{"formula": "CsCl-type CsBr", "case": "(110) surface plane, 15.0 Å slab", "xc": "HSE06@PBE", "computed E_gap [eV]": 5.06, "experimental value": "bulk CsBr (CsCl type, Pm-3m): band gap = 7.3 eV (mostly low-temperature values)"}
{"formula": "ordered Na₀.₅Li₀.₅C", "sg": "Imm2", "case": "(100) surface plane, 8.1 Å slab", "xc": "GGA-PBE", "computed E_gap [eV]": 3.63}
{"formula": "CoPt₂Ni", "sg": "Pmmm", "case": "(110) surface plane, 6.4 Å slab", "xc": "GGA-PBE", "computed E_gap [eV]": 0.00}
{"formula": "NaLiGe4N6", "sg": "Cm", "xc": "GGA-PBE", "computed E_gap [eV]": 2.62}
{"formula": "InGaAlAs₃", "sg": "P3m1", "xc": "HSEsol", "computed E_gap [eV]": 0.91}
{"formula": "AlBN₂", "case": "(11-20) film, ~7 Å slab cut parallel to {110} of the cubic parent structure, with As occupying the outermost Al sites", "xc": "optB88-vdW", "computed E_gap [eV]": 2.16}
{"formula": "InZrCN", "case": "(110) film, ~9 Å thick, indexed on the ordered crystal's axes", "xc": "GGA-PBE", "computed E_gap [eV]": 0.00}
{"formula": "Cs3RbCl4", "sg": "Im-3m", "xc": "GGA-PBEsol", "computed E_gap [eV]": 4.96}
{"formula": "In₂CS", "sg": "P3m1", "xc": "HSE", "computed E_gap [eV]": 0.49}
{"formula": "CoPt", "sg": "C2/m", "case": "(001) surface plane, 13.3 Å slab", "xc": "GGA-PBEsol", "computed E_gap [eV]": 0.00, "experimental value": "bulk CoPt (phase not stated): band gap = 0 eV (metallic, no gap)"}
{"formula": "ordered LuAl₀.₅Ga₀.₅O₃", "sg": "R3", "xc": "GGA-PBEsol", "computed E_gap [eV]": 4.49}
{"formula": "ordered Cs₀.₅K₀.₅Cl", "sg": "C2/m", "xc": "HSE06@PBE", "computed E_gap [eV]": 6.29}
{"formula": "InGa₂N₃", "sg": "Cmc2₁", "xc": "HSE06@PBE", "computed E_gap [eV]": 2.15}
{"formula": "GaAlS3", "sg": "C2/m", "case": "(001) surface, 20.6 Å film", "xc": "GGA-PBE", "computed E_gap [eV]": 1.35}
{"formula": "GaB₂N₃", "sg": "Imm2", "case": "(100) surface plane, 5.4 Å slab", "xc": "HSE06@PBE", "computed E_gap [eV]": 3.64}
{"formula": "MgInAlO₄", "sg": "R3m", "xc": "PBE0", "computed E_gap [eV]": 4.78}
{"formula": "GeSiN₂O", "sg": "Cc", "xc": "HSE", "computed E_gap [eV]": 5.68}
{"formula": "wurtzite BP", "sg": "P6₃mc", "case": "(112̄0) surface plane, 6.3 Å slab", "xc": "RPBE", "computed E_gap [eV]": 1.43, "experimental value": "bulk BP (F-43m): band gap = 2.0 eV (298 K)"}
{"formula": "K₄ZnP₂", "sg": "R3̄m", "case": "(112̄0) surface plane, 14.1 Å slab", "xc": "HSE06@PBE", "computed E_gap [eV]": 1.05}
{"formula": "ZrNbB₄", "sg": "Pmmm", "xc": "r²SCAN", "computed E_gap [eV]": 0.00}
{"formula": "SrCd₂Sb₂", "case": "(11-20) film, ~9 Å thick, outermost Sb replaced by As", "xc": "HSE", "computed E_gap [eV]": 1.07}
{"formula": "rutile HfO₂", "sg": "P4₂/mnm", "case": "(110) surface plane, 10.4 Å slab", "xc": "revPBE", "computed E_gap [eV]": 2.87, "experimental value": "bulk HfO2 (phase not stated): band gap = 5.68 eV (approximate value)"}
{"formula": "Y₂HfGeO₇", "sg": "Cm", "case": "(010) surface plane, 4.6 Å slab", "xc": "TPSS", "computed E_gap [eV]": 3.37}
{"formula": "wurtzite GaP", "sg": "P63mc", "case": "(10-10) surface, 10.1 Å film", "xc": "PBE+D3(BJ)", "computed E_gap [eV]": 1.50, "experimental value": "GaP (P63mc): band gap = 2.19 eV (nanostructure, film, 10 K, photoluminescence excitation)"}